Simulation summary

TaMnPd6 (space group P4/mmm); PBEsol; magnetic moment per atom: 0.6 Bohr magnetons per atom
VMnFeGa (space group F-43m), uniaxial [111] strain of +2.4%; rVV10; magnetic moment per atom: 0.2 Bohr magnetons per atom [measured: unstrained VMnFeGa (alloy, disordered L2_1-type Heusler, Fe/Mn mixed 50:50, Fm-3m): saturation moment per atom 0.23 μB (5 K, isothermal magnetization)]
Mn3Co5Pd2 (space group P3m1); r2SCAN; magnetic moment per atom: 2.0 Bohr magnetons per atom
Ag3Mn3VS8 (space group R-3m), under biaxial strain of -0.75% in the (0001) plane; BEEF-vdW; magnetic moment per atom: 0.8 Bohr magnetons per atom
Fe3Al4 (space group I4/mmm); PBEsol; magnetic moment per atom: 0.4 Bohr magnetons per atom
Hf2Ir2Co2GaAl (space group P-4m2); SCAN; magnetic moment per atom: 0.3 Bohr magnetons per atom
Fe2S3N (space group Pm); AM05; magnetic moment per atom: 0.1 Bohr magnetons per atom
V2MoSe6 (space group P-6m2), uniaxial [11-20] strain of -1%; r2SCAN+rVV10; magnetic moment per atom: 0.2 Bohr magnetons per atom
Ba2DyBiO6 (space group Fm-3m), external pressure of 8 GPa; r2SCAN; magnetic moment per atom: 0.5 Bohr magnetons per atom
Sr2CoPO6 (space group Fm-3m); BLYP; magnetic moment per atom: 0.4 Bohr magnetons per atom
Mn2Mo2Cr3Ru (space group Pmmm), external pressure of 9 GPa; LDA; magnetic moment per atom: 0.3 Bohr magnetons per atom
MnAg2 (space group C2/m), under biaxial strain of +1.5% in the (010) plane; mBEEF; magnetic moment per atom: 0.0 Bohr magnetons per atom
Fe2Cu3Ge (space group P6_3/mmc); WC; magnetic moment per atom: 0.8 Bohr magnetons per atom
Fe4IrCuGe2 (space group P-4m2); OFR2; magnetic moment per atom: 1.1 Bohr magnetons per atom
MnCo3Al2Ga2 (space group P4mm); PBEsol; magnetic moment per atom: 0.3 Bohr magnetons per atom
CaMnIrGe2 (space group I-4m2); PBEsol; magnetic moment per atom: 0.5 Bohr magnetons per atom